DFT results

HSE06 run on In2Ga4O9 (P-3c1) finished: theoretical band-gap energy = 3.68 eV
r²SCAN run on BaCaHf7O16 (R3), (2-1-13) surface finished: surface energy γ = 1.01 J/m²
r²SCAN run on Mn4Al11 (P-1), (10-1) surface finished: surface energy γ = 1.41 J/m²
r²SCAN run on GdZn (110) surface (Pm-3m, cubic) finished: molecular CH4 adsorption energy (DFT, r2SCAN) = -0.14 eV
r²SCAN+rVV10 run on As2KPZn4 (R-3m, rhombohedral) finished: K0 = 53 GPa
r²SCAN run on AsSi15Zr48 (P1, triclinic) finished: enthalpy of formation = -0.61 eV/atom
r²SCAN run on Ca3NiSn3 (C2/m, monoclinic) finished: density = 4.85 g/cm³, energy relative to the most stable decomposition products = -1 meV/atom, E_coh = 3.60 eV/atom, electronic density of states at the Fermi level N(EF) = 0.36 per eV per atom
r²SCAN run on O15Si2Zr6 (Cm, monoclinic) finished: enthalpy of formation = -3.42 eV/atom
r²SCAN run on Fe2Si (P-3m1) finished: site magnetic moment (max.) = 2.82 μ_B, magnetisation μ0M = 0.00 T, absolute DOS spin polarization at EF = 0.00 %, energy gain of the FM state over the most stable alternative spin configuration = -26 meV per magnetic atom
r²SCANh run on Zn8(SO)(O2)7 (R3) finished: net magnetization = 0.00 μB/atom
G0W0 with spin-orbit coupling run on beta-SeSn finished: theoretical band-gap energy = 0.62 eV [experiment: SeSn (Pnma): band gap = 0.9 eV (indirect)]
r²SCAN run on TbCuAs2 (P4/nmm) finished: atomic volume = 18.7 Å³ per atom [experiment: volume = 18.83 Å³/atom (293 K, diffraction)]
HSE06 run on Pb31Se32V (I4/mmm, tetragonal) finished: theoretical band-gap energy = 0.60 eV
r²SCAN run on Gd2Zn (I4/mmm, tetragonal) finished: density = 7.90 g/cm³, energy relative to the most stable decomposition products = -3 meV/atom, E_coh = 3.42 eV/atom, electronic density of states at the Fermi level N(EF) = 0.77 per eV per atom
r²SCAN run on O3RuSr (100) surface (Pnma, orthorhombic), slab: large finished: r²SCAN ΔE_ads(H) = -0.967 eV
the study of adsorption in HSE06 (starting from r²SCAN+rVV10's structures) run on Cu2MgSnTe4 (001) surface (I-42m, tetragonal) (remark: at this coverage) finished: HSE06 adsorption energy of H = 1.20 eV
r²SCAN run on Hf2Zr2N3 (C2/m), dilute As solute finished: solution enthalpy ΔH_sol of arsenic = 0.60 eV, ΔH_sol(As) at saturation = 3.54 eV, volume change per As solute atom = 15.6 Å3
r²SCAN run on S2Y (201) surface (C2/m, monoclinic) finished: surface energy γ = 0.51 J/m²
r²SCAN run on Bi3Hf4Te (P-6m2, hexagonal) finished: elastic shear modulus = 35 GPa, elastic modulus (E) = 92 GPa
r²SCAN run on Y2TlPb3 (Cmmm), (111) surface finished: surface energy γ = 0.67 J/m²
r²SCAN+rVV10, against HSE06's band edges run on Ga2InTe3 (C2/m, monoclinic), missing Te atom (V_Te) finished: acceptor level position above Ev = 1.05 eV, distance of the deepest charge transition level from the closer band edge = 0.57 eV
derived from HSE06, and from the study of doping limits (r²SCAN, against HSE06's band edges) run on CuCdAlS3 (Cm) finished: doping-limit window width = 1.46 eV
r²SCAN run on CaGa2 (P6_3/mmc, hexagonal) finished: enthalpy of formation = -0.60 eV/atom [experiment: formation enthalpy = -116 kJ/mol (give or take 0.05, at 298 K, by liquid-gallium solution calorimetry)]
r²SCAN+rVV10 run on Nb2O6Sr (100) surface (Pm-3, cubic) (remark: about 1.4 eV more on a face of like energy; the crystal distorts in a learned potential) finished: electron affinity at the semilocal level = 3.95 eV, ionisation potential from a semi-local functional = 5.91 eV
r²SCAN run on B4Ir4Mg (100) surface (P4_2/n, tetragonal) (remark: perhaps lowered by a distortion) finished: surface energy γ = 1.35 J/m²
r²SCAN+rVV10 run on PtScSi (Pnma, orthorhombic) finished: elastic shear modulus = 69 GPa, elastic modulus (E) = 182 GPa
an optimally tuned hybrid (PBE-based, with a spin-orbit correction) run on Cs3W2N5 (I41) finished: offset of the lowest direct gap above the band gap, calculated with the optimally tuned hybrid = 0.03 eV
HSE06 run on BiCuTe2 (P3m1, trigonal) finished: theoretical direct gap Eg^dir = 1.04 eV, theoretical electronic band gap Eg with SOC included = 0.00 eV
BEEF-vdW run on CoPdSb2 (P-3m1, trigonal), compare: mixture finished: energy of formation ΔEf at the BEEF-vdW level = -0.206 eV/atom, standard deviation σ_BEEF of the formation energy E_f = 0.127 eV/atom, uncertainty in the energy above the competing-phase mixture = 40 meV/atom, share of ensemble functionals that energetically favor it over the mixture of competing phases = 33 %
r²SCAN+rVV10 run on BaCdBi2 (I4/mmm) finished: elastic shear modulus = 23 GPa, elastic modulus (E) = 57 GPa
r²SCAN run on B2CaO6Zr (10-14) surface (R-3, rhombohedral) finished: surface energy γ = 0.94 J/m²
r²SCAN run on Hf5Zr5Ga6 (Amm2), (100) surface (remark: on the ZrGa side of (100), next to Zr) finished: dissociation barrier of adsorbed H2 (r2SCAN) = 0.09 eV, r2SCAN transition-state energy for H2 dissociation = -0.25 eV